Calculated properties

DFT (r2SCAN) gives Heusler Co2MnSb a D_calc of 9.18 g/cm³, an energy above the lowest-energy combination of other phases of -9 meV atom⁻¹, a cohesive energy of 3.97 eV per atom and a density of states at the Fermi level of 0.20 per eV per atom.

r²SCAN, against HSE06's band edges gives a copper atom occupying a zinc lattice site in ZnBe3Se4 [P-43m] an acceptor level position above E_v of 1.43 eV and an ionisation energy of the defect's deepest level with respect to the closer band edge of 1.43 eV.

DFT (r2SCAN) predicts that α-Sr2VO4(001) has a surface energy per unit area of 0.73 J/m^2.

hybrid DFT (HSE06) predicts that Hf3Te [I-4] has a theoretical band gap of 0.00 eV.

the study of a defect (r²SCAN, against HSE06's band edges, with one trapped carrier's self-interaction removed) predicts that sodium at an interstitial site in α-quartz SiO2 has an E_f(defect) at E_F = (E_V + E_C)/2 for the most favorable chemical potentials of -0.11 eV and an interstitial E_f at E_F = E_g/2 (elemental chemical potential) of -1.06 eV.

DFT (r2SCAN) predicts that Pt31IrS32(110) [Immm] (remark: may be polar) has a surface energy per unit area of 1.15 J/m^2.

DFT (r2SCAN) predicts that C14 TiZn2 [P63/mmc] has an E_form of -0.29 eV per atom.

DFT (r2SCAN) gives PbAu3O6 [R-3] a net spin moment of 0.00 μB per atom.

DFT (r2SCAN) predicts that Zr8C4O3 [R-3m] has a D_calc of 6.78 g/cm³, an energy above the lowest-energy combination of other phases of 15 meV atom⁻¹, a cohesive energy of 7.38 eV per atom and a density of states at the Fermi level of 0.31 per eV per atom.

DFT (r2SCAN) gives Ti4GaSi7 [I-4m2] a net spin moment of 0.00 μB per atom.

DFT (r2SCAN) predicts that Ag3AsS4(010) [Pmn21] has a surface energy per unit area of 0.18 J/m^2.

G0W0 from r²SCAN, before the exciton predicts that Zn2SiO4-IV has a theoretical G₀W₀ quasiparticle gap (excitonic effects neglected) of 5.65 eV.

DFT (r2SCAN) predicts that the (112) surface of Zr3TiO8 [I-42m] has a surface energy per unit area of 1.34 J/m^2.

a search for surface states (r²SCAN) gives Sr2GaTaO6 [I4/m] (remark: may differ on a face or cut of like energy) a theoretical intrusion of filled surface bands into the bulk gap of 0.86 eV.

r²SCAN+U predicts that CaLaCrTiO6 [Pc] has a net spin moment of 0.00 μB per atom.

DFT (r2SCAN) predicts that face-centered cubic Zr(331) has a surface energy per unit area of 1.73 J/m^2. Experimentally, Zr (α (hcp), P63/mmc) has a mean surface energy of 1.9 J/m².

DFT (PBEsol) gives TiPtAl(0001) [P63/mmc] a surface energy per unit area of 1.71 J/m^2.

r²SCAN+U gives Zn2Mo3O8 [P63mc] a cell volume per atom of 11.0 Å³/atom. Experiment gives Zn2Mo3O8 (P63mc) a volume of 10.94 Å³/atom (diffraction).

r²SCAN+rVV10 predicts that rock-salt ScSb has a D_calc of 5.50 g/cm³, an energy above the lowest-energy combination of other phases of -198 meV atom⁻¹, a cohesive energy of 4.64 eV per atom and a density of states at the Fermi level of 0.15 per eV per atom. When it is measured, the cohesive energy is 774 kJ/mol (heats of formation).

hybrid DFT (HSE06) gives CaSi7N10 [Pc] a theoretical minimum direct band gap of 5.23 eV.

DFT (r2SCAN) gives TaNb5C6(131) [C2/m] (remark: on (131), N next to Ta, H to C) a final-state energy for NH3 dissociation onto adjacent sites (r2SCAN) of -0.03 eV.

r²SCAN+rVV10 gives calcite-type TiBO3 a D_calc of 3.80 g/cm³, an energy above the lowest-energy combination of other phases of 31 meV atom⁻¹ and a cohesive energy of 6.86 eV per atom.

DFT (r2SCAN) gives Sc6Zr2N(010) [C2/c] a surface energy per unit area of 1.23 J/m^2.

hybrid DFT (HSE06) gives KGe3As3 [Pnma] a theoretical band gap of 1.54 eV.

r²SCAN+rVV10 predicts that the neutral indium vacancy in Nb6InBi [Pm-3] (In-rich) has a defect formation energy of 4.19 eV.

DFT (r2SCAN) predicts that stannite-type Cu2FeSnSe4 has a D_calc of 5.58 g/cm³, an energy above the lowest-energy combination of other phases of 28 meV atom⁻¹ and a cohesive energy of 3.59 eV per atom. When it is measured, the density is 5.63 g/cm³ (tetragonal, calculated from X-ray cell).

r²SCAN, harmonic gives La2MoN3 [Immm] a r2SCAN-calculated lowest optical vibrational frequency at Γ (minus sign for imaginary modes) of 105 1/cm, a highest q = 0 phonon frequency from the analytic part of the r2SCAN dynamical matrix of 590 1/cm, a lowest cell-doubling phonon frequency (r2SCAN, negative if imaginary) of -53 1/cm, a largest imaginary phonon frequency (r2SCAN, given as negative, 0 if none) of -54 1/cm and a phonon cutoff frequency from r2SCAN of 732 1/cm.

the study of a defect (r²SCAN, against HSE06's band edges) predicts that aluminum at an interstitial site in CaMgTi2O6 [R3] has an E_f(defect) at E_F = (E_V + E_C)/2 for the most favorable chemical potentials of -2.34 eV and an interstitial E_f at E_F = E_g/2 (elemental chemical potential) of -3.79 eV.

DFT (r2SCAN) predicts that tau-boride Ti2Co21B6 has a shear modulus G of 101 GPa and a tensile modulus of 265 GPa.

r²SCANh predicts that HgZn8Fe3(PO4)8 [P-1] has an E_form of -2.10 eV per atom.

DFT (r2SCAN) gives CeRhSi3 [I4mm] a bulk modulus of 121 GPa.

DFT (r2SCAN) gives interstitial Cl in TaW7 [Im-3m] (remark: sensitive to the k-mesh) an E_b of one added Cl atom of -7.47 eV.